Calculated properties

Calculations on UAsTe [P4/nmm] with HSE06 yield a DOS near E<sub>F</sub> (about ±0.2 eV) of 0.349 states/eV per atom, a DOS spin polarization near E<sub>F</sub> of 42.96 % and a largest local magnetic moment (spin contribution) of 2.065 Bohr magnetons. As measured, UAsTe (I4/mmm) has an ordered moment of 1.59 μB (for U, at liquid helium temperature, by neutron diffraction).
With rVV10, we obtain for C<sub>3</sub>H<sub>12</sub>InN [R3m] (remark: doubtful) a m<sub>h</sub>* (harmonic average over directions) of 2.453 m₀.